Computed values

[HSE06] MgBi2O4 [C2/m] (remark: doubtful): hole effective mass (harmonic mean over directions) = 1.220 m_0
[r²SCAN+D3(BJ)] Zr5S4Se6 [P3m1]: hole effective mass (harmonic mean over directions) = 0.295 m_0
[rev-vdW-DF2] PbH4 [C2/c], at 2 GPa: hole effective mass (harmonic mean over directions) = 0.536 m_0
[r²SCAN+D3(BJ)] Sn2ZrS4Se2 [C2/m] (remark: doubtful): hole effective mass (harmonic mean over directions) = 0.373 m_0
[SCAN] K2Sb2TeSe3 [P1], on the lattice of Rb2Sb2TeSe3: hole effective mass (harmonic mean over directions) = 2.454 m_0
[LDA] Tl4CdHgSi2Se8 [P-42m], in the unit cell of Tl4CdHgSi2Te8 (remark: doubtful): hole effective mass (harmonic mean over directions) = 1.805 m_0
[LDA] CHBr3 [P63], at a pressure of 3 GPa (remark: doubtful): hole effective mass (harmonic mean over directions) = 0.781 m_0
[r²SCAN+D4] C16H6S6 [C2/c], at a pressure of 1.5 GPa: hole effective mass (harmonic mean over directions) = 1.078 m_0
[GLLB-SC] NiAs-type magnesium telluride [P63/mmc]: hole effective mass (harmonic mean over directions) = 0.367 m_0
[PBEsol] Ga2Al5P7 [R3m]: hole effective mass (harmonic mean over directions) = 0.319 m_0
[r²SCAN+D4] β-acetonitrile (C2H3N) [Cmc21], at a pressure of 2 GPa: hole effective mass (harmonic mean over directions) = 1.500 m_0
[r2SCAN] lithium niobate-type zinc metagermanate: hole effective mass (harmonic mean over directions) = 2.461 m_0
[r2SCAN] Bi2GeN2O2 [P-3m1]: hole effective mass (harmonic mean over directions) = 1.033 m_0, median optical transition energy = 4.692 eV
[GLLB-SC] InGa4P2As3 [Imm2], uniaxial strain ε = -3% along [010]: hole effective mass (harmonic mean over directions) = 0.319 m_0
[r2SCAN] Ba2WO5 [Pnma], shear strain of +1.5% between the [001] and [100] directions (remark: doubtful): hole effective mass (harmonic mean over directions) = 5.424 m_0
[r2SCAN] Sr2Mg2SiGe [Pmc21] (remark: doubtful: the gap is so narrow that the bands may be inverted): hole effective mass (harmonic mean over directions) = 0.246 m_0
[LDA] SnIBr2 [C2/m]: hole effective mass (harmonic mean over directions) = 2.367 m_0
[PBEsol] Ba2AcLaO4I2 [Cm] (remark: doubtful): hole effective mass (harmonic mean over directions) = 2.303 m_0
[rVV10] C10H8N2S [P-1] (remark: doubtful): hole effective mass (harmonic mean over directions) = 3.283 m_0
[r2SCAN] PbSbSe2I [C2/m], at 3 GPa: hole effective mass (harmonic mean over directions) = 0.496 m_0
[r²SCAN+D3(BJ)] rhombohedral selenium [R-3], at a pressure of 4.5 GPa: hole effective mass (harmonic mean over directions) = 0.305 m_0; vs expt.: Se (trigonal, P3121) at ambient pressure: hole mass = 1.4 m_e (density-of-states)
[mBJ] Pb2ScBiO6 [R-3], uniaxial strain ε = -0.75% along [0001] (remark: doubtful): hole effective mass (harmonic mean over directions) = 1.377 m_0
[r2SCAN] Li3AsO4 [P-43n], -3% biaxial strain in the (001) plane: hole effective mass (harmonic mean over directions) = 1.702 m_0, median optical transition energy = 11.04 eV, E(ε) − E(0) = 10.72 meV per atom, mean in-plane stress σ∥ (positive = tensile) = -5.390 GPa
[AK13] beta-SnSe [Cmcm], +1.5% biaxial strain in the (001) plane: hole effective mass (harmonic mean over directions) = 0.141 m_0; vs expt.: unstrained SnSe (Pnma): hole mass = 0.35 m_e (photoemission)